When wurtzite CdTe (P63mc) is calculated with PBE0@PBE, the calculated bandgap energy is 2.24 eV. As measured, CdTe (P63mc) has a band gap of 1.47 eV (film, UV-Vis absorption).